optB86b-vdW predicts that BiCdSe2I (space group C2/m) has a volume of 29 Å³ per atom. Experiment gives it a volume of 29.18 Å³/atom (293 K, diffraction).
DFT-r2SCAN predicts that NaLa2Cu3P3 (space group P63/mcm) has an energy of formation of -0.9 eV per atom.